| formula | space group | system | experiment | method | remark | result |
|---|---|---|---|---|---|---|
| orthorhombic ordered Ge0.75Si0.25O2 | Cmmm | - | - | PBE | - | lattice constant a 6.239 Å; lattice constant b 6.264 Å; lattice constant c 5.708 Å |
| VOCl | Pmmn | - | a = 3.295 Å (powder X-ray Rietveld refinement, on the paper's own axes), density 3.44 g/cm³ (FeOCl type, 293 K, pycnometry) | r²SCAN+D3(BJ) | - | lattice constant a 3.321 Å; lattice constant b 3.750 Å; lattice constant c 7.854 Å; density 3.477 g/cm³; mean distance to the nearest neighbour 2.097 Å; mean spacing of the layers 7.854 Å |
| trigonal InAl2P2As | P3m1 | Se on the P site (SeP) (next to 1 Al and 3 In), 1 in 8 | - | PBEsol | - | lattice constant a 4.025 Å; lattice constant c 9.872 Å; mean distance from the doped site to its 4 nearest neighbours 2.631 Å; change in volume per atom 0.936 % |
| cubic PbGe | F-43m | - | - | PBE | - | lattice constant a 6.442 Å; density 6.952 g/cm³; mean distance to the nearest neighbour 2.789 Å; shortest distance between two atoms 2.789 Å |
| rhombohedral MgSnN2 (magnesium tin nitride) | R3m | - | - | PBE | - | lattice constant a 3.439 Å; lattice constant c 16.96 Å; density 4.903 g/cm³; mean distance to the nearest neighbour 2.065 Å; mean distance from Sn to its 4 nearest neighbours 2.123 Å |
| tetragonal SrTiO3 (strontium titanate) | P4/mmm | La on the Sr site (LaSr), under +1% of biaxial strain in the (001) plane, 1 in 6 | - | PBE | - | lattice constant a 3.981 Å; lattice constant c 3.919 Å; mean distance from the doped site to its 12 nearest neighbours 2.756 Å; change in volume per atom 0.043 % |
| fcc aluminum | - | - | a = 4.048 Å (face-centred cubic, 303 K, synchrotron powder XRD), density 2.7 g/cm³ (cubic, 293 K) | r2SCAN | - | lattice constant a 3.994 Å; density 2.813 g/cm³; mean distance to the nearest neighbour 2.824 Å; mean distance from Al to its 12 nearest neighbours 2.824 Å |
| rhombohedral In2Ga2AlP5 | R3m | - | - | PBEsol | - | lattice constant a 3.971 Å; lattice constant c 48.76 Å; density 4.123 g/cm³; mean distance to the nearest neighbour 2.390 Å; shortest distance between two atoms 2.345 Å |
| SnSiGe2 | P3m1 | - | - | PBEsol | - | lattice constant a 4.106 Å; lattice constant c 6.801 Å |
| tetragonal ZnPb3O4 | P4mm | In on the Pb site (InPb) (site 3 of 3), 16.7% In | - | PBE+D3(BJ) | - | lattice constant a 4.012 Å; lattice constant c 8.955 Å; mean distance from the doped site to its 4 nearest neighbours 2.215 Å; change in volume per atom -1.905 % |
| half-Heusler TiPtSn | F-43m | - | a = 6.16 Å (diffraction) | r2SCAN | - | lattice constant a 6.193 Å |
| cristobalite-type BPO4 | - | zinc substitutional on boron, doped with 12.5% zinc | - | r2SCAN | - | lattice constant a 4.425 Å; lattice constant c 6.694 Å; mean distance from the doped site to its 4 nearest neighbours 1.865 Å; change in volume per atom 3.763 % |
| HfZrN2 | P-6m2 | C substituting for N, 5.56% C | - | r2SCAN | - | lattice constant a 3.165 Å; lattice constant c 5.459 Å; mean distance from the doped site to its 6 nearest neighbours 2.275 Å; change in volume per atom 0.419 % |
| Hf2Zr2CN3 | R-3m | Ta substituting for Zr, 1 in 8 | - | r2SCAN | - | lattice constant a 3.233 Å; lattice constant c 31.62 Å; mean distance from the doped site to its 6 nearest neighbours 2.259 Å; change in volume per atom -0.817 % |
| TiVO4 | Cmmm | - | - | PBE | - | lattice constant a 6.518 Å; lattice constant b 6.578 Å; lattice constant c 2.906 Å |
| GeAsSe | - | Ga substituting for Ge (site 2 of 2) in a sheet, 1 in 8 | - | PBEsol | - | lattice constant a 5.047 Å; lattice constant b 10.16 Å; height between the outermost atoms 3.540 Å; mean distance from the doped site to its 4 nearest neighbours 2.453 Å; change in area per atom 0.128 % |
| tetradymite-type Sb2SeTe2 | - | - | a = 4.178, c = 29.896 Å (rhombohedral tetradymite, 300 K, hexagonal setting, powder XRD) | PBE+D3(BJ) | - | lattice constant a 4.192 Å; lattice constant c 29.23 Å; density 6.471 g/cm³; mean distance to the nearest neighbour 2.988 Å; mean spacing of the layers 9.742 Å |
| rhombohedral InAu2BiSb2 | R3m | - | - | PBE | - | lattice constant a 4.640 Å; lattice constant c 26.33 Å; density 9.752 g/cm³; mean distance to the nearest neighbour 2.892 Å; shortest distance between two atoms 2.833 Å |
| rhombohedral ScAlO3 (scandium aluminate) | R32 | - | ScAlO3 (perovskite, Pnma): density 4.28 g/cm³ | PBEsol | - | lattice constant a 5.063 Å; lattice constant c 13.56 Å; density 3.969 g/cm³; mean distance to the nearest neighbour 1.955 Å; mean distance from Al to its 6 nearest neighbours 1.953 Å |
| MnAuSb | F-43m | Ti substituting for Mn, 1 in 8 | - | PBEsol | not the ground state | lattice constant a 6.342 Å; mean distance from the doped site to its 4 nearest neighbours 2.756 Å; change in volume per atom 0.077 % |
| monoclinic MgCdZn2Te4 | Cm | - | - | PBE | - | lattice constant a 14.91 Å; lattice constant b 4.495 Å; lattice constant c 7.834 Å; density 4.994 g/cm³; mean distance to the nearest neighbour 2.718 Å; β of the conventional cell 99.83 ° |
| FeSi-type PtAl | - | Zn on the Al site (ZnAl), 1 in 16 | - | PBE | - | lattice constant a 4.918 Å; mean distance from the doped site to its 7 nearest neighbours 2.673 Å; change in volume per atom 0.136 % |
| LaTaO4 | Cmc21 | - | a = 3.946, b = 14.706, c = 5.664 Å (diffraction, on the paper's own axes) | PBE | - | lattice constant a 3.974 Å; lattice constant b 14.96 Å; lattice constant c 5.668 Å |
| rhombohedral KNaSb2O6 | R3 | - | - | PBE | - | lattice constant a 5.439 Å; lattice constant c 17.86 Å |